crystal  space group  system  method  remark  result  lab value
Ca2HfPbO6  P21/c  -  MACE-MPA-0 (machine-learned potential)  -  formation energy -2.72 eV/atom  -
cubic CoCuAl₂  Fm3̄m  nickel substituting for copper, 1 in every 8 substituted  rev-vdW-DF2  doubtful: it includes the strain energy of another functional's geometry  substitution energy -1.00 eV  -
hexagonal Sc₃RuGa₂Al₃  P6̄2m  (101̄0)-oriented surface, d_slab = 11.4 Å  PBEsol  -  computed band gap 0.00 eV  -
monoclinic AuSn₂  C2/c  aluminum substituting for tin, 1 in every 16 substituted  r2SCAN  -  substitution energy 0.05 eV  -
CaY6Se8  Fm-3m  neutral Y vacancy, 60-atom cell, from the pure elements  r2SCAN+rVV10  doubtful  formation energy 1.30 eV  -
CsTlTe  P3m1  (11-20) surface, 7.5 Å film  HISS+SOC  -  electron affinity 2.11 eV  -
tetragonal La₃W₂N₆  I4/mmm  (101)-oriented surface, d_slab = 7.8 Å  rev-vdW-DF2  -  work function 3.15 eV  -
tetragonal YbMn₂Ge₂  I4/mmm  -  mBEEF  4f moments left out  density of states within about 0.2 eV of the Fermi level 0.452 states/eV per atom; spin polarisation near the Fermi level -39.86 %; largest spin moment on one atom 2.652 μB  ordered moment = 3.03 μB (for Mn, at 10 K, by neutron diffraction, on a powder)